NiCo2HfO6 in R3, +1.6% biaxial strain in the (0001) plane by HSE → net spin moment 0.20 Bohr magnetons per atom
MoAu5 in P2/m, -0.8% biaxial strain in the (001) plane by HSE → net spin moment 0.00 Bohr magnetons per atom
BaVS3 in Pm-3m, at 2 GPa by r²SCAN (remark: doubtful) → net spin moment 0.20 Bohr magnetons per atom
Na2AuCoO4 in Pm, at 4 GPa by GGA-PBEsol → net spin moment 0.00 Bohr magnetons per atom
MnB2 in P6/mmm, on the lattice of NbB2 by r²SCAN → net spin moment 1.14 Bohr magnetons per atom [experimental value: unstrained MnB2 (AlB2 type, P6/mmm): saturation moment per atom 0.0833 μB (bulk magnetic measurements)]
GaNiRhMn in Pmmm, orthorhombic by r²SCAN → net spin moment 1.19 Bohr magnetons per atom
HFeOSe in Pm, monoclinic, -1% biaxial strain in the (010) plane by r²SCAN → net spin moment 0.06 Bohr magnetons per atom
MnFeGe in P63/mmc, at 9 GPa by WC → net spin moment 0.87 Bohr magnetons per atom
WV$_2$TaTe$_8$ in Imm2, orthorhombic, on the lattice of TaNb2WTe8 by r²SCAN+rVV10 → net spin moment 0.18 Bohr magnetons per atom
Ti2Mo5Co in Pmmm, +3% uniaxial strain along [100], other dimensions held by HSE → net spin moment 0.15 Bohr magnetons per atom
Cs2LiOsC6N6 in Fm-3m by MS1 → net spin moment 0.06 Bohr magnetons per atom
Pt$_3$Co in Pm$\bar{3}$m, cubic by HSE → net spin moment 0.74 Bohr magnetons per atom [experimental value: saturation moment per atom 0.7 μB]
nickel germanate (Ni$_2$GeO$_4$) in Fd$\bar{3}$m, cubic, at 2.5 GPa by WC → net spin moment 0.57 Bohr magnetons per atom
Ba3Ti2MnO9 in P63/mmc by r²SCAN → net spin moment 0.20 Bohr magnetons per atom
Ni$_3$Pd$_2$PtFe$_4$ in P4mm, tetragonal by HSE → net spin moment 1.64 Bohr magnetons per atom
RuSr$_3$O$_6$ in C2/m, monoclinic, -1.5% uniaxial strain along [100], other dimensions held by GGA-PBEsol → net spin moment 0.20 Bohr magnetons per atom